[r2SCAN meta-GGA] Nb2Mo3 [C2/m], (100) surface, 13.0 Å film: work function = 4.00 eV
[rVV10] ordered WS1.5Se0.5 [P3m1, no. 156]: lattice constant a = 3.246 Å, lattice constant c = 12.66 Å
[HSE06 hybrid DFT] indium gallium aluminum arsenide In2Ga2AlAs5 [R3m, no. 160], neutral aluminum antisite on the arsenic site (next to 1 Al and 3 In), 40 atoms/cell (remark: doubtful): net spin moment of the cell = 0.500 μB, largest spin moment on one atom = 0.059 μB
[DFT (PBEsol)] tantalum niobium oxide TaNbO5 [Cm, no. 8], (010) facet, 5.8-Å-thick slab (remark: doubtful: it includes the strain energy of another functional's geometry): surface energy = 0.79 J/m2
[r2SCAN+D3(BJ)] ordered GaTe0.5Se0.5 [P-3m1, no. 164]: hole mass (harmonic mean over directions) = 0.205 m_e
[HSE03] chalcopyrite copper gallium telluride(110) surface, 4.2-Å-thick slab: ionization energy = 5.45 eV
[SCAN] B1 aluminum arsenide: density of states within about 0.4 eV of the Fermi level = 0.336 states/eV per atom
[DFT-LDA] ordered Ta0.5Nb0.5Al3 [C2/m, no. 12], neutral niobium antisite on the aluminum site (next to 8 Al, 1 Nb and 3 Ta), 24-atom cell, chemical potentials of the pure elements (remark: doubtful: it includes the strain energy of another functional's geometry): defect formation energy = 1.57 eV
[r2SCAN meta-GGA] ordered Si1.5Ge0.5C(100) surface [I-4m2, no. 119], 4.9-Å-thick slab (remark: doubtful): density of states within about 0.2 eV of the Fermi level = 0.285 states/eV per atom
[HSE03] niobium vanadium oxide NbVO5 [Cm, no. 8], (010) facet, 7.4-Å-thick slab: electron affinity = 4.78 eV
[MACE-MPA-0 (machine-learned potential)] awaruite (FeNi3): volume = 11.2 Å³/atom; vs measured: volume = 11.14 Å³/atom (diffraction)
[DFT (PBEsol)] Cd3SSe2 [P-3m1, no. 164]: volume = 21.5 Å³/atom
[DFT-LDA] Zn2AsBr(11-20) surface [R3m, no. 160], 4.0-Å-thick slab: mean distance to the nearest neighbour = 2.337 Å, distance between the film's outermost nuclei = 2.983 Å, shortest distance between two atoms = 2.302 Å
[DFT (PBE)] indium scandium aluminum nitride In2ScAlN4 [Cm, no. 8], (010) facet, 6.9-Å-thick slab: mean distance to the nearest neighbour = 1.967 Å, distance between the film's outermost nuclei = 5.508 Å, shortest distance between two atoms = 1.819 Å
[DFT (PBE)] intermetallic Fe2PtNi(110) surface [Pmmm, no. 47], 6.4-Å-thick slab: density of states within about 0.2 eV of the Fermi level = 0.915 states/eV per atom, spin polarisation near the Fermi level = -61.87 %, largest spin moment on one atom = 2.929 μB
[DFT (PBE)] anatase TiO2 [I41/amd], under +2.4% of biaxial strain in the (001) plane: lattice constant a = 3.894 Å, lattice constant c = 9.387 Å; vs measured: unstrained TiO2 (I41/amd): a = 3.784, c = 9.515 Å (298 K, diffraction)
[DFT (PBE)] intermetallic AuCuSn2(11-20) surface [P-3m1, no. 164], 6.3-Å-thick slab (remark: doubtful: it includes the strain energy of another functional's geometry): surface energy = 0.69 J/m2
[DFT-LDA] magnesium cadmium zinc telluride MgCdZnTe3 [P63mc, no. 186], (10-10) facet, 11.6-Å-thick slab: ionization energy = 5.54 eV
[PBE+D3(BJ)] ordered In0.25Ga0.75Se [P3m1, no. 156], neutral vacancy on the selenium sublattice (site 2 of 4), 32 atoms/cell: mean outward shift of the defect site's first shell of neighbours = -0.159 Å, largest shift of a host atom = 0.161 Å
[DFT (PBE)] ordered AlSb0.75As0.25 [P-43m, no. 215]: energy of formation = -0.22 eV/atom
[DFT (PBEsol)] sodium zinc phosphide NaZnP [P4/nmm, no. 129], neutral vacancy on the phosphorus sublattice, 24 atoms/cell (remark: doubtful): net spin moment of the cell = 0.100 μB, largest spin moment on one atom = 0.006 μB
[vdW-DF-C09] lonsdaleite-type tin(0001) surface, 11.3-Å-thick slab passivated with hydrogen: surface energy relative to the bulk and H2 molecules = 0.416 J/m²
[HSE06 hybrid DFT] ordered Zr0.5Ti0.5O2(010) surface [P21212, no. 18], 10.3-Å-thick slab: electron affinity = 3.30 eV
[DFT (PBEsol)] gallium aluminum antimonide Ga2AlSb3 [Imm2, no. 44]: lattice constant a = 4.338 Å, lattice constant b = 13.00 Å, lattice constant c = 6.116 Å, density = 5.120 g/cm³, mean distance to the nearest neighbour = 2.648 Å, shortest distance between two atoms = 2.646 Å
[PW91] indium (In), slab cut parallel to the (10-11) plane, roughly 12 Å in thickness, outermost In sites occupied by Sn: density of states within about 0.2 eV of the Fermi level = 0.470 states/eV per atom
[DFT (PBE)] CdZnO2 [P3m1]: lattice constant a = 3.436 Å, lattice constant c = 5.695 Å
[DFT-LDA] intermetallic Nb3Mo3Al2 [Pmm2, no. 25] (remark: doubtful): density of states within about 0.4 eV of the Fermi level = 0.807 states/eV per atom
[r2SCAN meta-GGA] strontium zirconium titanium oxide Sr2ZrTiO6 [I4/m, no. 87]: energy of formation = -3.51 eV/atom
[r2SCAN meta-GGA] ordered Sn0.25Si0.75 [Fmm2, no. 42]: computed smallest direct gap = 0.482 eV
[SevenNet-l3i5+D3(BJ) (machine-learned potential)] AlIn3P2O10 [P1, no. 1]: shear modulus (Hill average) = 39.28 GPa, Young's modulus (Hill average) = 98.09 GPa, highest zone-centre vibration of the computed cell = 1053 cm⁻¹, Poisson's ratio (Hill average) = 0.249, longitudinal speed of sound in a polycrystal = 4.908 km/s, transverse speed of sound in a polycrystal = 2.838 km/s
[RPBE] ordered CdS0.2Se0.8(11-20) surface [R3m, no. 160], 4.3-Å-thick slab (remark: doubtful: it includes the strain energy of another functional's geometry): surface energy = 0.18 J/m2
[DFT-LDA] niobium gallium carbide (Nb2GaC) [P63/mmc, no. 194], (10-10) facet, 13.4-Å-thick slab: mean distance to the nearest neighbour = 2.279 Å, distance between the film's outermost nuclei = 12.11 Å, shortest distance between two atoms = 2.085 Å